Simulation summary

tetragonal ordered ZnS0.5Se0.5 (P-4m2) by PET-OMat-S+D3(BJ) (machine-learned potential) -> volume 21.0 Å³ per atom
rock-salt magnesium sulfide (Fm-3m) by AM05 -> volume 17.5 Å³ per atom [measured: volume = 17.61 Å³/atom (diffraction)]
In4AsP3 (P-43m) by PBE+D3(BJ) -> volume 26.5 Å³ per atom
orthorhombic TiPd2Ag (Pmmn) by MACE-MPA-0 (machine-learned potential) -> volume 15.9 Å³ per atom
orthorhombic IrCo3 (Cmc21) by SevenNet-0 (machine-learned potential) -> volume 11.7 Å³ per atom
orthorhombic gallium(III) sulfide (Imm2) by PET-MAD-S 1.6 (machine-learned potential) -> volume 21.9 Å³ per atom [measured: Ga2S3 (Cc): volume = 21.34 Å³/atom (294 K, diffraction)]
rhombohedral ordered Sc0.5Ga0.5N (R-3m) by PBE -> volume 10.7 Å³ per atom
orthorhombic aluminum niobate (Cmc21) by r2SCAN+rVV10 -> volume 11.8 Å³ per atom